Within r²SCAN, the (0001) CaIr₂P₂ surface (space group P3₂21) (P termination above CaIr, from the bulk band edges) is found to have a valence band maximum below the vacuum level of 4.13 eV.
Within r²SCAN, the (100) ZnSiO₃ surface (space group Ibam) (O termination above Si and 2 O, from the bulk band edges) is found to have a valence band maximum below the vacuum level of 8.39 eV.
the (011) Re₃S₄Br surface (space group P2₁/c) (Br termination above S, from the bulk band edges) was studied in r²SCAN, where its valence band maximum below the vacuum level equals 6.55 eV.
Within HSE, the (101) Cd₂Zn₂TeSe₃ surface (space group C2) (ZnSe termination above Cd₂TeSe, from the bulk band edges) is found to have a valence band maximum below the vacuum level of 6.07 eV.
Within r²SCAN, the (110) Na₃LiP₂O₇ surface (space group C222₁) (Na termination above O (out of LiO), Li (out of LiO), O and NaPO, from the bulk band edges) is found to have a valence band maximum below the vacuum level of 5.92 eV.
Within r2SCAN+rVV10, the (101) surface of Cs3CdCl5 (space group I4/mcm) (ending in half a plane of Cl over Cs, from the bulk band edges) is found to have a valence band maximum below the vacuum level of 6.70 eV.
Within r2SCAN+rVV10, the (001) CsCuUSe₃ surface (space group Cmcm) (half a layer of CsCuSe termination above Se, from the bulk band edges) is found to have a valence band maximum below the vacuum level of 4.13 eV.
Within r²SCAN, the (100) Ta₂Ni₃S₈ surface (space group Pbam) (S termination above Ni, S, S, Ta and S, from the bulk band edges) is found to have a valence band maximum below the vacuum level of 5.73 eV.
Within HSE, the (111) surface of Ni2SiO4 (space group Fd-3m) (ending in half a plane of Ni over 4 O, from the bulk band edges) is found to have a valence band maximum below the vacuum level of 5.18 eV.
Within r²SCAN, the (20-1) surface of Pb2(SO4)F2 (space group C2/c) (ending in O2F over Pb, from the bulk band edges) is found to have a valence band maximum below the vacuum level of 6.59 eV.
the (110) alpha-Mg₂P₂O₇ surface (space group P2₁/c) (O termination above 3 O, from the bulk band edges) was studied in HSE, where its valence band maximum below the vacuum level equals 8.35 eV.
the (0001) BiAsSe₃ surface (space group R3m) (Se termination above Bi, from the bulk band edges) was studied in HSE, where its valence band maximum below the vacuum level equals 5.76 eV.
Within HSE, the (001) surface of In2AlSb3 (space group I-4m2) (ending in half a plane of In over Sb and Al, from the bulk band edges) is found to have a valence band maximum below the vacuum level of 4.64 eV.
In the lab, CdS (P63mc) shows an ionisation energy of 7.26 eV (photoemission). Within r2SCAN+rVV10, the (10-10) wurtzite CdS surface (space group P6₃mc) (CdS termination above CdS, from the bulk band edges) is found to have a valence band maximum below the vacuum level of 6.35 eV.
the (20-1) PdSiSe₃ surface (space group C2/m) (Se termination above Pd, from the bulk band edges) was studied in HSE, where its valence band maximum below the vacuum level equals 6.14 eV.
the (101) double perovskite Sr₂ZnMoO₆ surface (space group I4/m) (half a layer of Zn termination above O, from the bulk band edges) was studied in HSE, where its valence band maximum below the vacuum level equals 6.01 eV.
Within HSE, the (010) surface of orthorhombic CsCaI3 (space group Pnma) (ending in CsI over I, from the bulk band edges) is found to have a valence band maximum below the vacuum level of 5.93 eV.
the (101) Cs₂V₅O₁₃ surface (space group I4mm) (half a layer of O termination above 2 O and V, from the bulk band edges) was studied in r2SCAN+U, where its valence band maximum below the vacuum level equals 6.82 eV.
Within r2SCAN+rVV10, the (201) surface of stibnite Sb2S3 (space group Pnma) (ending in half a plane of S over S (out of SbS), Sb (out of SbS), Sb and S, from the bulk band edges) is found to have a valence band maximum below the vacuum level of 5.90 eV.
The (0001) surface of BaPb2(CO3)2F2 (space group R-3m) (ending in Pb over CO3, from the bulk band edges) was studied in r2SCAN+rVV10, where its valence band maximum below the vacuum level equals 5.53 eV.
the (011) Cs₂KTiF₆ surface (space group Immm) (half a layer of K termination above Cs, from the bulk band edges) was studied in HSE (remark: The ionisation energy lies outside the usual range, so it may be wrong), where its valence band maximum below the vacuum level equals 2.36 eV.
the (001) barite-type BaSeO₄ surface (O termination above O and Ba, from the bulk band edges) was studied in r²SCAN, where its valence band maximum below the vacuum level equals 7.62 eV.
Within HSE, the (001) surface of C6H8CdI2N4 (space group C2/c) (ending in H over CH, from the bulk band edges) is found to have a valence band maximum below the vacuum level of 5.52 eV.
the (001) InGa₇N₈ surface (space group Cm) (Ga₂N termination above N, from the bulk band edges) was studied in HSE, where its valence band maximum below the vacuum level equals 6.45 eV.
The (101) surface of SrCuSeF (space group P4/nmm) (ending in Se over CuF, from the bulk band edges) was studied in HSE, where its valence band maximum below the vacuum level equals 4.91 eV.
Within HSE, the (101) K₂Na₃SiP₃ surface (space group Pnma) (Na termination above P, from the bulk band edges) is found to have a valence band maximum below the vacuum level of 3.33 eV.
Within HSE, the (110) Al₃O₃N surface (space group Pnma) (half a layer of Al termination above Al₂O₃N and Al, from the bulk band edges) is found to have a valence band maximum below the vacuum level of 6.29 eV.
Within r²SCAN, the (001) SmCrS₃ surface (space group Pnma) (S termination above Sm, from the bulk band edges) (remark: 4f levels left out) is found to have a valence band maximum below the vacuum level of 5.10 eV.
Within r2SCAN+U, the (10-1) surface of Fe(SO4)F (space group C2/c) (ending in O over FeSO2F, from the bulk band edges) is found to have a valence band maximum below the vacuum level of 8.93 eV.
the (11-20) Mg₈ZnN₆ surface (space group P6₃/mcm) (Mg₆N₃ termination above Mg₄Zn₂N₆, from the bulk band edges) was studied in r²SCAN, where its valence band maximum below the vacuum level equals 4.03 eV.
the (001) K₂TeOF₄ surface (space group Cmcm) (2 F termination above K₂TeO, from the bulk band edges) was studied in r²SCAN, where its valence band maximum below the vacuum level equals 7.21 eV.
The (101) surface of Sr2Cu2CoO2S2 (space group I4/mmm) (ending in half a plane of Sr over O, from the bulk band edges) was studied in r²SCAN, where its valence band maximum below the vacuum level equals 2.50 eV.